DFT results

According to PET-OMat-S (machine-learned potential), tetragonal Au10CoNi [I4/mmm] (remark: not the ground state; without LO-TO splitting) has a highest phonon wavenumber at q = 0 (without LO–TO splitting) of 198 1/cm.

According to SevenNet-l3i5 (machine-learned potential), rhombohedral TaV2MoO6 [R3] (remark: without LO-TO splitting) has a highest phonon wavenumber at q = 0 (without LO–TO splitting) of 686 1/cm.

At the r2SCAN meta-GGA level, tetragonal InGaTe2 [I4/mcm] (-1.5% strain applied along the [100] axis) (remark: doubtful: differences from other cells or methods may come from unequal k-meshes, smearings or other settings; without LO-TO splitting) shows a highest phonon wavenumber at q = 0 (without LO–TO splitting) of 229 1/cm.

At the SOGGA11 level, orthorhombic W2RuNi [Pmm2] (remark: without LO-TO splitting) shows a highest phonon wavenumber at q = 0 (without LO–TO splitting) of 223 1/cm.

According to SevenNet-0+D3(BJ) (machine-learned potential), monoclinic SiO2 [C2] (under biaxial strain of -2.4% in the (010) plane) (remark: without LO-TO splitting) has a highest phonon wavenumber at q = 0 (without LO–TO splitting) of 1176 1/cm. As measured, unstrained SiO2 (P42/mnm) has a highest zone-centre phonon of 966.2 cm⁻¹ (Raman).

At the HSE06 hybrid DFT level, Hf2Ge [I4/mcm] (-0.5% uniaxial strain along [110]) (remark: without LO-TO splitting) shows a highest phonon wavenumber at q = 0 (without LO–TO splitting) of 253 1/cm.

At the r2SCAN meta-GGA level, trigonal Pb4SSeTe2 [P3m1] (remark: without LO-TO splitting) shows a highest phonon wavenumber at q = 0 (without LO–TO splitting) of 193 1/cm.

According to DFT (PBEsol), cubic Ti6PdCd [Pm-3] (remark: without LO-TO splitting) has a highest phonon wavenumber at q = 0 (without LO–TO splitting) of 292 1/cm.